Calculated properties

crystal; space group; case; method; remark; calculated band gap [eV]; experimental value
ordered Cr2FeAl0.5Ga0.5; Pmmm; SL with (m, n) = (1, 1); PBEsol; -; 0.00; -
TaNb3Ni4; I4mm; -; HISS; -; 0.00; -
BaSrMgZnN; Pmmm; 1 + 1 superlattice; HSE06; -; 0.00; -
ordered Hf0.5Zr0.5Ni2Si2; Cmmm; SL with (m, n) = (1, 1); HSE06; -; 0.00; -
Te2Se; -; 2D slab, parallel-stacked bilayer, Te on top of Te; HSE06+D3; doubtful: a label or description may not fit the structure that was computed; 0.68; -
MoWB; P4/nbm; SL with (m, n) = (2, 2); HSE06; -; 0.00; -
Mn2AlIn; P4/mmm; -; PBEsol; -; 0.00; -
Sc2HfIn; P4/mmm; -; HISS; -; 0.00; -
Rh3Ir; P63/mmc; -; PBEsol; -; 0.00; -
Te2As2S; -; 2D slab, parallel-stacked bilayer, Te on top of Te; HSE06+D3; -; 1.19; -
ordered Ba0.5Sr0.5Sb2; Pm; SL with (m, n) = (1, 1); MS-PBEl; -; 0.00; -
TaMoCoRh; Pmmm; -; HSE06; -; 0.00; -
Sr2Ca4SeTe5; C2/m; -; r²SCAN; -; 2.02; -
Ta4V2FeRu; P4/mmm; SL with (m, n) = (1, 1); TASK; -; 0.00; -
rock-salt InSb; Fm-3m; -; r²SCAN; -; 0.00; InSb (cubic, F-43m): band gap 0.18 eV (300 K)
Cu3FeSe4; P-43m; -; HISS; -; 0.00; -
LaAmI6; P-6; 1 + 1 superlattice; BLYP+U+SOC; -; 0.21; -
VCoIrSi3; R3m; 2 + 2 superlattice; vdW-DF-cx; -; 0.00; -
K2BiSbS2Te2; Pm; SL with (m, n) = (1, 1); RS-DDH; -; 1.38; -
Ag2AlFeCl6I2; P1; SL with (m, n) = (1, 1); r²SCAN; -; 1.38; -
ordered Na0.5Li0.5TaO3; R3; SL with (m, n) = (2, 2); PBEsol; -; 3.37; -
CrRh3Zn2; P4/mmm; -; SCAN+rVV10; -; 0.00; -
ordered Ba0.5Ca0.5Mg0.75Cd0.25; Cmm2; SL with (m, n) = (2, 2); optB88-vdW; -; 0.00; -
ordered Ge0.25Si0.75; I-42d; -; r²SCAN; -; 0.76; -
InSnCu2; P-3m1; 2 + 2 superlattice; r²SCAN; -; 0.00; -
ordered InSb0.5As0.5; P4/nmm; SL with (m, n) = (2, 2); HSE06; -; 0.00; InSb0.5As0.5 (alloy, zinc blende, F-43m): band gap 0.11 eV (film, 5 K, magneto-infrared transmission)
CaRhGeN; P4/nmm; -; r²SCAN; -; 0.00; -
Ca2ZrSiO6; P4/mmm; SL with (m, n) = (1, 1); vdW-DF3-opt1; -; 3.58; -
MgSnO3; Cmcm; -; HSE06; -; 3.85; MgSnO3 (phase not stated): optical gap 3.38 eV (film, direct allowed, spray-deposited from 1:1 Mg:Sn solution, annealed at 500 C, Tauc plot)
Fe2CoPt; I4/mmm; -; PBEsol+SOC; -; 0.00; -
W2B3; Cmcm; -; r²SCAN; -; 0.00; -
ZnGaPO; Pmc21; -; BEEF-vdW; -; 0.00; -